Simulation summary

* Fe2Co4NiCu (I4/mmm): r2SCAN maximum magnetic moment on an individual atom 3.00 μB, Js 1.80 T, spin polarization ratio at the Fermi energy (absolute value) 64 %, magnetic energy difference ΔE = E_other − EFM (lowest-energy other order) 166.1 meV per magnetic atom
* Sr2MnO3Cl (P4/nmm): r2SCAN+U (remark: the magnetic order is undecided) maximum magnetic moment on an individual atom 3.36 μB, Js 0.42 T, spin polarization ratio at the Fermi energy (absolute value) 100 %, magnetic energy difference ΔE = E_other − EFM (lowest-energy other order) 0.0 meV per magnetic atom
* EuBrF (P4/nmm): BEEF-vdW (remark: the magnetic order is undecided) maximum magnetic moment on an individual atom 6.80 μB, Js 1.17 T, magnetic energy difference ΔE = E_other − EFM (lowest-energy other order) 0.0 meV per magnetic atom
* LiCrTeS (I41md): PBE maximum magnetic moment on an individual atom 2.79 μB, Js 0.00 T, magnetic energy difference ΔE = E_other − EFM (lowest-energy other order) -24 meV per magnetic atom
* titanium difluoride (TiF2) (Fm-3m): r2SCAN+U (remark: the magnetic order is undecided) maximum magnetic moment on an individual atom 1.49 μB, Js 0.68 T, magnetic energy difference ΔE = E_other − EFM (lowest-energy other order) 0.0 meV per magnetic atom
* Mn2TlSbTe (P4/nmm): r2SCAN maximum magnetic moment on an individual atom 4.20 μB, Js 0.00 T, spin polarization ratio at the Fermi energy (absolute value) 0.0 %, magnetic energy difference ΔE = E_other − EFM (lowest-energy other order) -267 meV per magnetic atom
* AgCu(SeO3)2 (P21/c): r2SCAN maximum magnetic moment on an individual atom 0.71 μB, Js 0.18 T, magnetic energy difference ΔE = E_other − EFM (lowest-energy other order) 9 meV per magnetic atom
* PbMn(BO3)2 (R-3): r2SCAN+U maximum magnetic moment on an individual atom 4.27 μB, Js 0.00 T, magnetic energy difference ΔE = E_other − EFM (lowest-energy other order) -11 meV per magnetic atom
* Rb3Mn2As2Cl (I4mm): r2SCAN+rVV10 maximum magnetic moment on an individual atom 4.10 μB, Js 0.00 T, magnetic energy difference ΔE = E_other − EFM (lowest-energy other order) -332.2 meV per magnetic atom
* Cr2TaNbO8 (Imm2): PBEsol maximum magnetic moment on an individual atom 2.24 μB, Js 0.00 T, magnetic energy difference ΔE = E_other − EFM (lowest-energy other order) -12 meV per magnetic atom
* MgCo4P2 (P42/mnm): r2SCAN maximum magnetic moment on an individual atom 0.80 μB, Js 0.00 T, spin polarization ratio at the Fermi energy (absolute value) 0.0 %, magnetic energy difference ΔE = E_other − EFM (lowest-energy other order) -21.1 meV per magnetic atom
* Cr2MnSb3 (P6_3/mcm): r2SCAN maximum magnetic moment on an individual atom 3.84 μB, Js 0.92 T, spin polarization ratio at the Fermi energy (absolute value) 59 %, magnetic energy difference ΔE = E_other − EFM (lowest-energy other order) 33 meV per magnetic atom
* NiUF6 (R-3): r2SCAN+rVV10 maximum magnetic moment on an individual atom 1.71 μB, Js 0.00 T, magnetic energy difference ΔE = E_other − EFM (lowest-energy other order) -9 meV per magnetic atom
* lead manganite (PbMnO3) (P6_3mc): r2SCAN maximum magnetic moment on an individual atom 2.40 μB, Js 0.00 T, magnetic energy difference ΔE = E_other − EFM (lowest-energy other order) -129 meV per magnetic atom
* Nb2NS2 (P6_3/mmc): r2SCAN+rVV10 maximum magnetic moment on an individual atom 0.14 μB, Js 0.10 T, spin polarization ratio at the Fermi energy (absolute value) 55 %, magnetic energy difference ΔE = E_other − EFM (lowest-energy other order) 11 meV per magnetic atom
* K2MnMo2O8 (P1): r2SCAN+U (remark: the magnetic order is undecided) maximum magnetic moment on an individual atom 4.17 μB, Js 0.00 T, magnetic energy difference ΔE = E_other − EFM (lowest-energy other order) -3 meV per magnetic atom
* L21 Ru2FeSn: r2SCAN maximum magnetic moment on an individual atom 3.35 μB, Js 0.86 T, spin polarization ratio at the Fermi energy (absolute value) 8 %, magnetic energy difference ΔE = E_other − EFM (lowest-energy other order) 45 meV per magnetic atom [experiment: ordered moment 3.16 μB (for Fe, at 15 K, by neutron diffraction, on a powder), saturation moment per atom 0.825 μB (Heusler, 77 K, in a field of 7 kOe)]
* Gd2YbMg2 (I4/mmm): PBE maximum magnetic moment on an individual atom 7.18 μB, Js 0.00 T, spin polarization ratio at the Fermi energy (absolute value) 0.0 %, magnetic energy difference ΔE = E_other − EFM (lowest-energy other order) -19.1 meV per magnetic atom
* ScMn2FeIr4 (Cmmm): r2SCAN maximum magnetic moment on an individual atom 3.76 μB, Js 1.31 T, spin polarization ratio at the Fermi energy (absolute value) 88 %, magnetic energy difference ΔE = E_other − EFM (lowest-energy other order) 13 meV per magnetic atom
* Mn2TlAsTe (Cmcm): r2SCAN maximum magnetic moment on an individual atom 4.01 μB, Js 0.00 T, magnetic energy difference ΔE = E_other − EFM (lowest-energy other order) -395 meV per magnetic atom
* KCr3S5 (C2/m): r2SCAN (remark: the magnetic order is undecided) maximum magnetic moment on an individual atom 2.79 μB, Js 0.40 T, magnetic energy difference ΔE = E_other − EFM (lowest-energy other order) -30 meV per magnetic atom
* LiCo2GeO5 (P-1): r2SCAN+U maximum magnetic moment on an individual atom 2.59 μB, Js 0.00 T, magnetic energy difference ΔE = E_other − EFM (lowest-energy other order) -27 meV per magnetic atom
* NbMn6Ge6 (Immm): r2SCAN maximum magnetic moment on an individual atom 2.46 μB, Js 0.88 T, spin polarization ratio at the Fermi energy (absolute value) 18 %, magnetic energy difference ΔE = E_other − EFM (lowest-energy other order) 33 meV per magnetic atom
* TlNi3O6 (C2/m): r2SCAN+U (remark: the magnetic order is undecided) maximum magnetic moment on an individual atom 1.01 μB, Js 0.30 T, magnetic energy difference ΔE = E_other − EFM (lowest-energy other order) 0.0 meV per magnetic atom